gamma-CuI; r2SCAN; atomic volume: 27.3 A^3/atom [expt.: volume 29.08 Å³/atom (diffraction)]
α-Sr2V2O7 [P-1]; r2SCAN; formation enthalpy: -3.03 eV per atom
Na₂Ge₂O₅ [P2₁/c, No. 14]; r2SCAN; self-trapping energy E_ST of a hole: 1.05 eV; self-trapped hole level depth: 2.34 eV
normal spinel SnMg₂O₄; HSEsol; atomic volume: 11.0 A^3/atom
LaY12Zr2MoO24 [R-3]; r2SCAN; largest atom-resolved magnetic moment: 1.39 μ_B; spontaneous magnetization: 0.06 T; lowest energy among non-FM spin configurations, referenced to FM: 7 meV per magnetic atom
SrO₂(001) surface [I4/mmm, No. 139]; r2SCAN+rVV10; valence band maximum below the vacuum level: 5.11 eV
Ga₄In₂S₉ [Cmc2₁, No. 36]; r2SCAN+rVV10; formation enthalpy: -0.78 eV per atom
NaSn6Ge24MoTe32 [Cm]; r2SCAN+rVV10; ρ: 6.10 g/cm3; E_compound − E_competing phases: 55 meV atom⁻¹; cohesive energy: 3.30 eV per atom